| Crystal | Space group | Functional | Volume [Å³/atom] | measured |
|---|---|---|---|---|
| Al | P4_132 | r2SCAN+D4 | 16.2 | Al (Fm-3m): volume 16.41 Å³/atom (diffraction) |
| FeNiPt5 | Imm2 | PBEsol | 14.0 | - |
| Pt2Ni | I4/mmm | PBEsol | 13.6 | - |
| PdCoIn4 | P4/mmm | MS-B86bl | 20.6 | - |
| VW3 | Fm-3m | LDA | 14.8 | - |
| RuAl12 | Im-3 | PET-OMat-S (machine-learned potential) | 16.4 | - |
| Sr3Mn2NiO9 | P-3m1 | r2SCAN | 11.0 | - |
| Ta6Al7 | R-3m | PET-OMat-S (machine-learned potential) | 16.3 | - |
| LiYCu2P2 | P-3m1 | r2SCAN | 15.0 | - |
| VW2CN2 | P-6m2 | r2SCAN | 9.7 | - |
| CaHfS3 | Pnma | PBEsol | 21.2 | - |
| Au3In2Sb | Cmcm | r2SCAN | 22.8 | - |
| half-Heusler MgCuSb | - | PET-OMat-S (machine-learned potential) | 20.2 | volume 19.55 Å³/atom (diffraction) |
| Sc2Cu2Bi | P4/mbm | PBEsol | 18.5 | - |
| Ca6ZnAl | I4/mmm | r2SCAN | 33.9 | - |
| Li2TlMnBr6 | P-1 | PBEsol | 28.3 | - |